In the lab, AlN (F-43m) shows a band gap of 5.34 eV (zinc blende, indirect).
Task: estimate the PBE0 result for AlN (F-43m).
Answer: theoretical band gap 5.29 eV

As measured, GaAlO3 (alloy, R-3c) has a band gap of 6.45 eV (film, XPS energy-loss onset).
Q: What does PBE0@PBE give for monoclinic GaAlO3 (Cm) ((100)-plane biaxial strain: -0.75%)?
A: The theoretical band gap is 5.78 eV.

Q: What does r²SCAN give for triclinic Nb4As3P (P1) (ordered P1 structure with 38% unlike-atom pairs)?
A: The theoretical band gap is 0.00 eV.

Task: estimate the PBE+D3 result for cubic Li2S (Pn-3m).
Answer: theoretical band gap 2.92 eV

Task: estimate the HSEsol result for orthorhombic SnGeO4 (Cmmm) (uniaxial [001] strain of +3%, laterally clamped).
Answer: theoretical band gap 2.26 eV

Q: What does GGA-PBE give for monoclinic EuCaMn4P4 (P2/m) ((001)-plane biaxial strain: +0.8%)?
A: The theoretical band gap is 0.00 eV.

Q: What does PBE+D3(BJ) give for orthorhombic AgCuO (Cmcm) (biaxially strained by +3% in the (100) plane, cell otherwise fixed)?
A: The theoretical band gap is 0.76 eV.

Q: What does GGA-PBEsol give for trigonal TiSi3O8 (P3) (pressurized to 1.5 GPa)?
A: The theoretical band gap is 4.29 eV.